Computed values

GaAgCl4 (I-4) / DFT (r2SCAN) / lowest optical phonon frequency at Γ (imaginary shown as negative): 32.03 1/cm
CdK2SiS4 (C2) / hybrid DFT (HSE06) / m_e*: 0.35 m_e
PSF3 (Pmn2_1), external pressure of 1.5 GPa / rVV10 / lowest optical phonon frequency at Γ (imaginary shown as negative): 51.86 1/cm
PbCdTeO6 (P312) / BEEF-vdW / cell volume per atom: 14.3 Å^3/atom
GaTlFr2Cl6 (Fm-3m) / PET-MAD-S 1.6+D3(BJ) (machine-learned potential) (remark: without LO-TO splitting) / highest optical phonon frequency at Γ: 282 1/cm
Ga2Ni3Y (Cmmm) / DFT (r2SCAN) / a: 5.099 Å / unit-cell parameter b: 8.542 Å / c-axis lattice parameter: 4.010 Å / mass per unit volume: 7.690 g/cm3 / average nearest-neighbor distance: 2.531 Å
AlGa2InN2As2 (Pm), external pressure of 4 GPa / DFT (r2SCAN) / largest As–ligand distance in the first coordination shell: 2.498 Å / volume change: -3.531 %
ordered Hg0.25Mg0.75Te (P-43m) / DFT-LDA / theoretical band gap E_g: 1.05 eV
D022 Ni3Mo / DFT (r2SCAN) / cell volume per atom: 11.6 Å^3/atom; vs expt.: Ni3Mo (Pmmn): volume = 11.90 Å³/atom (diffraction)
In6Au2AgNi3 (R-3), +4.5% equibiaxial strain in (0001) / hybrid DFT (HSE06) / theoretical band gap E_g: 0.00 eV
Co3CdO4 (R3m) / DFT (PBEsol) (remark: not the ground state) / cell volume per atom: 11.9 Å^3/atom
TiMoSi3C5 (P3m1) / HSEsol / cell volume per atom: 11.2 Å^3/atom
Sn3Mg3S4Se2 (P3m1) / mBEEF (remark: doubtful: it includes the strain energy of another functional's geometry) / E_form: -0.85 eV/atom
Cd5Mg2S7 (R3m) / DFT (PBEsol) / E_form: -0.86 eV/atom
RbO2Cl (Cmcm), -1% biaxial strain in the (001) plane / DFT-LDA / cell volume per atom: 18.0 Å^3/atom
ZnAuCuZr (F-43m) / HSEsol / density of electronic states g(E) within roughly 0.2 eV on either side of the Fermi level: 0.268 states/eV per atom / Fermi velocity averaged over the Fermi surface: 6.110 10⁵ m/s
CdMgSSe (P4/mmm) / DFT (PBEsol) / cell volume per atom: 20.1 Å^3/atom
RbK4AuBi2 (R-3m) / DFT (r2SCAN) (remark: without LO-TO splitting) / highest optical phonon frequency at Γ: 143 1/cm
InTa3 (P4/mmm) / DFT-LDA / cell volume per atom: 17.9 Å^3/atom
Ga2STe2 (Imm2) / DFT (PBEsol) / ε_s: 13.1
KNO3-III, +1% biaxial strain in (10-10), no Poisson relaxation / HSE06@PBE / theoretical band gap E_g: 5.16 eV
hexagonal Na3P (P6_3/mmc) / DFT (PBEsol) / mass per unit volume: 1.813 g/cm3 / average nearest-neighbor distance: 2.861 Å / a: 4.916 Å / c-axis lattice parameter: 8.750 Å / ⟨d_NN⟩ (P site, 11-fold coordination): 3.047 Å; vs expt.: density = 1.74 g/cm³ (Na3As type, 298 K), a = 4.99 Å (Na3As type)
CrSrF6 (P312) / hybrid DFT (HSE06) / magnetic moment per atom: 0.25 μB/atom
TiZrHfSeS5 (Cm) / rev-vdW-DF2 / orientationally averaged effective hole mass (harmonic average): 0.287 m_e